Simulation summary

Within DFT (LDA), cubic BaSr3F8 (Pm-3m, cubic) is found to have a calculated max. energy gap near E_F of 6.296 eV and a calculated energy separation between the highest filled and lowest empty states of 6.296 eV.
Within mBJ, a sulfur-for-selenium substitution (site 1 of 2) in triclinic Na5H7Se4O18 (P-1, triclinic) (on 1 of 4 sublattice sites) is found to have a calculated max. energy gap near E_F of 6.442 eV and a calculated energy separation between the highest filled and lowest empty states of 6.442 eV.
Within DFT (r2SCAN), a titanium-for-yttrium substitution in cubic Na3CaYSe4 (P-43m, cubic) (on 1 of 4 sublattice sites) is found to have a calculated max. energy gap near E_F of 1.652 eV and a calculated energy separation between the highest filled and lowest empty states of 0.000 eV.
berndtite (SnS2) (P-3m1, trigonal) was studied in mBJ, where its calculated max. energy gap near E_F equals 1.995 eV and its calculated energy separation between the highest filled and lowest empty states equals 1.995 eV. Measurements on it find a band gap of 2.3 eV (hexagonal).
Cd substituting for Na (site 1 of 4) in Na6Cl5Br (P2/m) (1 in 12) was studied in DFT-PBE, where its calculated max. energy gap near E_F equals 2.790 eV and its calculated energy separation between the highest filled and lowest empty states equals 0.000 eV.
Neutral antisite arsenic on the thallium sublattice (next to 1 As and 3 P) in trigonal Tl3Al3P3SbAs2 (P31m, trigonal) (cell size N_atoms = 36) was studied in HSEsol, where its calculated max. energy gap near E_F equals 0.832 eV and its calculated energy separation between the highest filled and lowest empty states equals 0.832 eV.
In3Al2P5 (Cm) was studied in PBE+D3, where its calculated max. energy gap near E_F equals 1.152 eV and its calculated energy separation between the highest filled and lowest empty states equals 1.152 eV. In the lab, In3Al2P5 (alloy, P63mc) shows a band gap of 2.23 eV (nanostructure, 300 K, photoluminescence).
A neutral Te interstitial in CdZnTe2 (P3m1) (36-atom cell) was studied in hybrid DFT (HSE06), where its calculated max. energy gap near E_F equals 1.341 eV and its calculated energy separation between the highest filled and lowest empty states equals 1.341 eV.